[r²SCAN0] Sr2Si5N8 (Pmn2_1, No. 31): computed E_gap = 5.5 eV [experimental value: optical gap 4.4 eV (approximate, reflection spectrum)]
[r²SCAN0] TlAsSe2 (P2_1/c, No. 14), structure relaxed with r2SCAN+rVV10: computed E_gap = 2.2 eV
[an optimally tuned hybrid with spin-orbit coupling] rock-salt calcium selenide (Fm-3m, No. 225), structure relaxed with r2SCAN+rVV10: computed E_gap = 3.6 eV [experimental value: band gap 3.85 eV (NaCl type, single crystal, 2 K, indirect, X conduction band to Γ valence band)]
[r²SCAN0] wolframite indium tantalate (P2/c, No. 13): computed E_gap = 6.6 eV
[r²SCAN0] 9R-BaRuO3 (R-3m): computed E_gap = 1.6 eV
[DFT-PBEsol] lithium gadolinium fluoride (LiGdF4) (I4_1/a, No. 88): computed E_gap = 4.8 eV
[HSE06+D3] hexagonal lanthanum bromide: computed E_gap = 4.6 eV [experimental value: optical gap 5.4 eV (10 K, synchrotron luminescence excitation spectra)]
[HSE06, corrected for spin-orbit coupling] Cd4P2I3 (Pbca): computed E_gap = 2.2 eV